Calculated properties

With PBE0@PBE, we obtain for zinc-blende ZnS [F-43m] a calculated smallest direct gap of 4.069 eV. Experiment gives it a band gap of 3.66 eV (zincblende, 300 K, direct).
With AM05, we obtain for a slab cut parallel to the (100) plane of TiAl₄ intermetallic (≈11-Å-thick layer, film plane {210} in the underlying cubic frame, outermost Al exchanged for Ag) a work function of 4.1 eV.
Calculations on rhombohedral cadmium chloride [#166] with LDA (remark: doubtful) yield a hole mass (harmonic mean over directions) of 1.238 m_e.
Calculations on monoclinic Zn₃Be₂SeSTe₃ [#6] with PET-MAD-S 1.6 (machine-learned potential) yield a volume of 23 Å³ per atom.
Calculations on monoclinic hafnium tantalum niobium carbide Hf₂Ta₂NbC₅ [#12] with r2SCAN yield a density of states within about 0.4 eV of the Fermi level of 0.276 states/eV per atom.
With PET-MAD-S 1.6+D3(BJ) (machine-learned potential), we obtain for orthorhombic antimony sulfoiodide [#62] a volume of 30 Å³ per atom. Experiment gives SbSI (Pnma) a volume of 29.49 Å³/atom (diffraction).
Calculations on the hexagonal ZnMgNF(112̄0) surface [#187] (5.3 Å thick film) with PW91 (remark: doubtful: it includes the strain energy of another functional's geometry) yield a surface energy of 0.7 J/m².
Calculations on a neutral Vac_Sc center in rhombohedral scandium titanium nitride ScTiN₂ [#166] (supercell size: 28 atoms) with PBEsol yield a density of states within about 0.4 eV of the Fermi level of 0.236 states/eV per atom.
With PET-MAD-S 1.6 (machine-learned potential), we obtain for a Zn_In center (next to 3 N and 1 P) in trigonal In₂PN [#156] (1 out of 18) a substitution energy of 0.9 eV.
Calculations on the orthorhombic ordered Ge₀.₅Si₀.₅O₂(110) surface [#20] (15.0 Å thick film) with LDA yield an electron affinity of 4.4 eV.
Calculations on a Nb_V center in a sheet of vanadium diselenide (+1.5% in-plane biaxial strain, 8.33% Nb doping) with PBEsol (remark: not the ground state) yield a height between the outermost atoms of 3.179 Å, a mean distance from the doped site to its 6 nearest neighbours of 2.557 Å and a change in area per atom of 0.000 %.
Calculations on wurtzite silicon carbide with PBEsol yield a lattice constant a of 3.081 Å and a lattice constant c of 5.057 Å. As measured, it has a = 3.081, c = 5.039 Å (α, wurtzite).
With TPSS, we obtain for a Te_P center in filled skutterudite Os₄LaP₁₂ [#204] (1 out of 24) (remark: doubtful) a density of states within about 0.4 eV of the Fermi level of 0.127 states/eV per atom.
With PBEsol+SOC, we obtain for a 2D form of WNbS₂Se₂ a calculated band gap of 0.0 eV.
With PET-OMAD-S (machine-learned potential), we obtain for hexagonal ordered Mg₀.₈₇₅Zn₀.₁₂₅ [#187] a bulk modulus of 39 GPa.
Calculations on orthorhombic palladium platinum germanide Pd₂Pt₄Ge₃ [#38] with PBEsol (remark: doubtful: it includes the strain energy of another functional's geometry) yield an energy of mixing from Pt2Ge and Pd2Ge in the P-62m structure of -31.43 meV/atom.
Calculations on a neutral Vac_Si center (site 3 of 6) in tetragonal GeSi₁₁ [#115] (48-atom simulation cell, Si-rich chemical potentials) with PBE yield a defect formation energy of 3.4 eV.
Calculations on a P_Se center in trigonal TiZrS₂Se₂ [#164] (with 12.5% phosphorus) with PBE+D3(BJ) yield a density of states within about 0.4 eV of the Fermi level of 0.228 states/eV per atom.
With PBEsol, we obtain for the hexagonal cadmium sulfide(112̄0) surface (8.2 Å thick film) an electron affinity of 4.3 eV. Experiment gives CdS (P63mc) an electron affinity of 4.8 eV (single crystal, photoemission).
Calculations on a neutral Vac_Zn center in orthorhombic zinc metasilicate [#44] (30-atom cell, chemical potentials of the pure elements) with AM05 (remark: doubtful: it includes the strain energy of another functional's geometry) yield a defect formation energy of 5.1 eV.
With PBE, we obtain for tetragonal CuBaSbF [#129] a density of states within about 0.2 eV of the Fermi level of 0.361 states/eV per atom.
With revPBE, we obtain for monoclinic tantalum tungsten platinum silicide Ta₂WPtSi₄ [#6] a density of states within about 0.4 eV of the Fermi level of 0.548 states/eV per atom.
Calculations on a slab cut parallel to the (110) plane of copper (approx. thickness 10 Å, Fe instead of the outermost Cu) with PBE yield a spin polarisation near the Fermi level of -56.50 % and a largest spin moment on one atom of 2.832 μB.
Calculations on the hexagonal gold monosulfide(101̄0) surface [#186] (9.9 Å thick film) with PBEsol yield a mean distance to the nearest neighbour of 2.365 Å, a distance between the film's outermost nuclei of 8.029 Å and a shortest distance between two atoms of 2.316 Å.